Calculated properties

r²SCAN run on Sr2ZrSnO6 (I4/m, #87), +1.5% biaxial strain parallel to (001), zero out-of-plane strain (remark: doubtful) finished: mh* (harmonic average over directions) = 2.151 m_e
r²SCAN run on ScAl3O6 (R3) (remark: doubtful) finished: mh* (harmonic average over directions) = 1.057 m_e
PBE+D3(BJ) run on 3R-moly disulfide (R3m, #160), uniaxially strained by +2.4% along [11-20], zero transverse strain finished: mh* (harmonic average over directions) = 0.649 m_e, strain energy = 6.365 meV per atom, uniaxial stress (tension positive) = 5.096 GPa; vs expt.: unstrained MoS2 (2H, P63/mmc): hole mass = 0.8 m_e (in the basal plane, 20 K, ARPES)
PBE+D3(BJ) run on Ca2PI (R-3m), +1.2% uniaxial strain along [11-20] finished: mh* (harmonic average over directions) = 0.677 m_e, strain energy = 0.851 meV per atom, uniaxial stress (tension positive) = 0.792 GPa
LDA run on ScGaO3 (R32, #155), same cell size and shape as InGaO3 (remark: doubtful) finished: mh* (harmonic average over directions) = 1.192 m_e
GGA-PBE run on Zn2In3AlO8 (R-3m, #166) (remark: doubtful) finished: mh* (harmonic average over directions) = 1.327 m_e
rev-vdW-DF2 run on Ge2As2Te5 (P-3m1) finished: mh* (harmonic average over directions) = 0.070 m_e
PW91 run on Mg6S3SeTe2 (P3m1, #156) finished: mh* (harmonic average over directions) = 0.523 m_e